{"compound": "Li3LaAg4", "space_group": "Im-3m", "method": "PET-OMAD-S (machine-learned potential)", "bulk modulus K [GPa]": 38}
{"compound": "Sn4Te3Se", "space_group": "Pm-3m, cubic", "method": "DFT (PBE)", "bulk modulus K [GPa]": 43}
{"compound": "Li6MnCl8", "space_group": "Fm-3m, cubic", "method": "DFT (PBE)", "bulk modulus K [GPa]": 27}
{"compound": "In6PNAs2Sb2", "space_group": "Cm", "method": "PET-MAD-S 1.6 (machine-learned potential)", "bulk modulus K [GPa]": 57}
{"compound": "Ca4HfZr3S12", "space_group": "Pm", "method": "MACE-MPA-0 (machine-learned potential)", "bulk modulus K [GPa]": 52}
{"compound": "ScInAl2O6", "space_group": "Cm, monoclinic", "method": "MACE-MPA-0+D3(BJ) (machine-learned potential)", "bulk modulus K [GPa]": 157}
{"compound": "B2 CsBr", "observed": "bulk modulus = 15.93 GPa (cesium chloride, single crystal, from stiffness constants)", "method": "DFT (PBEsol)", "bulk modulus K [GPa]": 16}
{"compound": "hexagonal CdS", "observed": "bulk modulus = 61.5 GPa", "method": "PET-OMAD-S (machine-learned potential)", "bulk modulus K [GPa]": 60}
{"compound": "Cd5SSe2Te2", "space_group": "R3m", "method": "PET-OMAD-S+D3(BJ) (machine-learned potential)", "bulk modulus K [GPa]": 52}
{"compound": "Al8P4SbAs3", "space_group": "R3m, rhombohedral", "method": "PET-MAD-S 1.6 (machine-learned potential)", "bulk modulus K [GPa]": 69}
{"compound": "GeLuScTiO6", "space_group": "R3, rhombohedral", "method": "MACE-MPA-0 (machine-learned potential)", "bulk modulus K [GPa]": 143}
{"compound": "Ta2WN3", "space_group": "P-62m, hexagonal", "method": "PET-MAD-S 1.6 (machine-learned potential)", "bulk modulus K [GPa]": 329}
{"compound": "NaLiMo2O6", "space_group": "R32, rhombohedral", "method": "PET-MAD-S 1.6 (machine-learned potential)", "bulk modulus K [GPa]": 134}
{"compound": "Co2NiRhAg4Cu8", "space_group": "P4mm, tetragonal", "method": "PET-OMat-S (machine-learned potential)", "bulk modulus K [GPa]": 133}
{"compound": "SrLa", "space_group": "P-6m2, hexagonal", "method": "PET-MAD-S 1.6 (machine-learned potential)", "bulk modulus K [GPa]": 16}
{"compound": "RuFe2Ni", "space_group": "P4/mmm, tetragonal", "method": "PET-OMat-S (machine-learned potential)", "bulk modulus K [GPa]": 163}
{"compound": "MgCdIn4O8", "space_group": "F-43m, cubic", "method": "DFT (PBEsol)", "bulk modulus K [GPa]": 140}
{"compound": "HfNb2CN2", "space_group": "P-3m1, trigonal", "method": "PET-MAD-S 1.6 (machine-learned potential)", "bulk modulus K [GPa]": 264}
{"compound": "Au3Cd2", "space_group": "C2/m", "method": "SevenNet-0 (machine-learned potential)", "bulk modulus K [GPa]": 90}
{"compound": "Y2ScGaN4", "space_group": "R3m, rhombohedral", "method": "DFT (PBEsol)", "bulk modulus K [GPa]": 186}
{"compound": "Al6P3Sb2As", "space_group": "C2, monoclinic", "method": "DFT (PBE)", "bulk modulus K [GPa]": 66}
{"compound": "Cd4HgS5", "space_group": "R3m", "method": "MACE-MPA-0 (machine-learned potential)", "bulk modulus K [GPa]": 51}
{"compound": "InGa3P2Sb2", "space_group": "Cm", "method": "DFT (PBEsol)", "bulk modulus K [GPa]": 61}
{"compound": "Ga2Al5", "space_group": "R-3m, rhombohedral", "method": "PET-OMAD-S (machine-learned potential)", "bulk modulus K [GPa]": 74}
{"compound": "Pb5S2Se3", "space_group": "I4/mmm, tetragonal", "method": "DFT (PBEsol)", "bulk modulus K [GPa]": 56}
{"compound": "Hf3CN2", "space_group": "P-3m1, trigonal", "method": "PET-OMat-S (machine-learned potential)", "bulk modulus K [GPa]": 244}
{"compound": "AlSb", "space_group": "F-43m", "observed": "bulk modulus = 58.2 GPa", "method": "MACE-MPA-0 (machine-learned potential)", "bulk modulus K [GPa]": 54}
{"compound": "Ta2CSe", "space_group": "Imm2, orthorhombic", "method": "DFT (PBEsol)", "bulk modulus K [GPa]": 230}
{"compound": "Sc4O3Se3", "space_group": "R32", "method": "SevenNet-l3i5 (machine-learned potential)", "bulk modulus K [GPa]": 97}
{"compound": "InGaAlAs3", "space_group": "Imm2, orthorhombic", "method": "DFT (PBEsol)", "bulk modulus K [GPa]": 65}
{"compound": "In6As2PSb3", "space_group": "P31m", "method": "PET-OMAD-S (machine-learned potential)", "bulk modulus K [GPa]": 47}
{"compound": "Rb2Sn4Cl5Br5", "space_group": "Cm", "method": "PET-OMat-S (machine-learned potential)", "bulk modulus K [GPa]": 7}